First-principles data

Crystal; Symmetry; Theory; Bulk elastic modulus [GPa]; expt.
rhombohedral CaPdC2O6; R-3, No. 148; r2SCAN; 99; -
tetragonal strontium zirconium niobium oxide (Sr2ZrNbO6); P4/mmm, No. 123; r2SCAN; 175; -
orthorhombic cobalt carbide (Co2C); Pnnm, No. 58; r2SCAN; 246; -
InTaO4; C2/m; r2SCAN; 176; InTaO4 (P2/c): bulk modulus = 179 GPa (powder, X-ray diffraction under pressure)
orthorhombic intermetallic ScTiIr; Pnma, No. 62; r2SCAN; 138; -
tetragonal intermetallic Zr3Ru2Cu; P4/mmm, No. 123; r2SCAN; 165; -
LaAlSe3; C2/m; r2SCAN+rVV10; 56; -
monoclinic silver vanadium oxide (AgV6O15); Cm, No. 8; r2SCAN+U; 90; -
HfTi2CuN; P4/mmm; r2SCAN; 173; -
tetragonal intermetallic GaBi; P4/nmm, No. 129; r2SCAN+rVV10; 32; -
cubic In3SeS3; I-43m, No. 217; r2SCAN; 54; -
BaAl4Sb2O12; I4/m; r2SCAN; 164; -
trigonal lanthanum magnesium antimonide (LaMg5Sb4); P-3m1, No. 164; r2SCAN+rVV10; 50; -
rhombohedral barium hafnium antimonide (BaHfSb2); R-3m, No. 166; r2SCAN+rVV10; 56; -
monoclinic cadmium manganese oxide (Cd2Mn3O8); C2/m, No. 12; r2SCAN+U; 157; -
AgZn3; Cmcm; r2SCAN; 100; -
YCo2; P6/mmm; r2SCAN; 107; -
tetragonal intermetallic CoNi3; I4/mmm, No. 139; r2SCAN; 220; -
triclinic magnesium titanium oxide (MgTi2O4); P1, No. 1; r2SCAN+U; 167; -
triclinic C10H15CaNO9P2; P-1, No. 2; r2SCAN+rVV10; 30; -
cubic intermetallic MoCr4Al; F-43m, No. 216; r2SCAN; 240; -
monoclinic Ba6AsP2N; P2_1/c, No. 14; r2SCAN+rVV10; 34; -
C10H14MnN8O2; P-1; r2SCAN+rVV10; 15; -
orthorhombic AlLuO3; -; r2SCAN; 221; -
TiRuRh6; P4/mmm; r2SCAN; 268; -
tetragonal calcium molybdenum nickel phosphide (CaMoNiP2); I-4m2, No. 119; r2SCAN; 80; -
rhombohedral Sr3InB3O9; R-3, No. 148; r2SCAN; 90; -
orthorhombic intermetallic ScHfZn4; Pmmm, No. 47; r2SCAN; 104; -
monoclinic thallium aluminum fluoride (TlAlF4); C2/c, No. 15; r2SCAN; 51; -
orthorhombic intermetallic Ca3Pt3Ga; Cmcm, No. 63; r2SCAN; 78; -
MnNbSe4; C2/m; r2SCAN+rVV10; 36; -
Hf4AgAu; P4/mmm; r2SCAN; 131; -